[PBE] In3PAs2 (P3m1), ε_[0001] = +1%, uniaxial: lattice constant a = 4.312 Å, lattice constant c = 10.70 Å, density = 5.062 g/cm³, mean distance to the nearest neighbour = 2.635 Å, shortest distance from As to its first shell of neighbours = 2.663 Å, longest distance from As to its first shell of neighbours = 2.692 Å
[r2SCAN+SOC] trigonal selenium: calculated band gap = 1.2 eV; vs experimental value: band gap = 1.8 eV (hexagonal selenium, quoted experimental value)
[PBEsol] Sc2BiAlO6 (P-6m2): calculated band gap = 1.8 eV
[PET-OMAD-S+D3(BJ) (machine-learned potential)] lithium bromide (LiBr) (P63/mmc): formation energy = -1.8 eV per atom; vs experimental value: LiBr (Fm-3m): formation enthalpy = -350.2 kJ/mol, or -1.815 eV/atom (298 K)
[LDA] BaCdMn2O6 (P-6m2): magnetic moment = 0.6 μB per atom
[PET-MAD-S 1.6 (machine-learned potential)] AgCu2Sn (R-3m), at 4.5 GPa: volume = 15 Å³ per atom
[PBEsol] Sr2IrSnO6 (P4/mmm) (remark: doubtful): spin polarisation near the Fermi level = -8.36 %
[HSE06@PBE] 10H-zinc sulfide (P63mc): calculated smallest direct gap = 3.420 eV; vs experimental value: ZnS (sphalerite, F-43m): band gap = 3.54 eV (298 K)
[PBE] cupric oxide (CuO) (P42/mmc), shear strain of +3% between the [110] and [001] directions (remark: without LO-TO splitting): highest zone-center phonon = 516 cm⁻¹; vs experimental value: unstrained CuO (monoclinic tenorite, C2/c): highest zone-centre phonon = 633.5 cm⁻¹ (powder, in situ Raman)
[MACE-MPA-0 (machine-learned potential)] NaMgAlO3 (C2/c): lowest optical phonon at the zone centre (negative if imaginary) = -136.2 cm⁻¹
[r2SCANh] rhombohedral BaTiO3 (R3m), -1.2% biaxial strain in the (0001) plane: calculated smallest direct gap = 4.053 eV; vs experimental value: unstrained BaTiO3 (P4mm): smallest direct gap = 3.05 eV (298 K, optical absorption)
[PBE] alpha-sodium hydroxide, external pressure of 6 GPa: longest distance from O to its first shell of neighbours = 0.973 Å, change in volume = -18.53 %
[PBE+D3(BJ)] Cd3SSeTe (P3m1) (remark: doubtful: it includes the strain energy of another functional's geometry): formation energy = -0.5 eV per atom
[PBE+D3(BJ)] Ca2NF (P-3m1): calculated smallest direct gap = 1.667 eV
[revPBE] TiW (Pm-3m), +1% biaxial strain in the (001) plane: density of states within about 0.2 eV of the Fermi level = 1.634 states/eV per atom, mean Fermi velocity = 4.504 10⁵ m/s
[PBEsol] Sn2Si4C3Ge3 (P3m1): calculated band gap = 0.0 eV
[GFN1-xTB (tight binding)] NbMoSe4 (Cm), ε_[100] = -1.5%, uniaxial: density of states within about 0.2 eV of the Fermi level = 0.737 states/eV per atom, energy relative to the unstrained cell = 1.771 meV/atom, uniaxial stress, positive in tension = -1.827 GPa
[MACE-MPA-0 (machine-learned potential)] SrCaHf2O6 (P4/mmm): elastic constant C44 = 66.03 GPa, Poisson's ratio (Hill average) = 0.274, longitudinal speed of sound in a polycrystal = 6.444 km/s, transverse speed of sound in a polycrystal = 3.596 km/s, elastic Debye temperature = 494.5 K
[r2SCAN] TiNbO4 (I-4m2): magnetic moment = 0.1 μB per atom
[optB88-vdW] Sc2Ge2Se5 (P-3m1): electron effective mass = 0.28 electron masses
[GFN1-xTB (tight binding)] WMo3S6Se2 (Cm) (remark: doubtful: it relaxed to a cell whose proportions differ from the given one's by over 8%): bulk modulus = 54 GPa
[GFN1-xTB (tight binding)] Pt (Fm-3m), +2.4% biaxial strain in the (111) plane: energy relative to the unstrained cell = -4.984 meV/atom, mean in-plane stress, positive in tension = 0.142 GPa
[MACE-MPA-0 (machine-learned potential)] Cr2MoN3 (Immm): lowest optical phonon at the zone centre (negative if imaginary) = -129.9 cm⁻¹
[LDA] B3N2As (C2/m): calculated band gap = 0.0 eV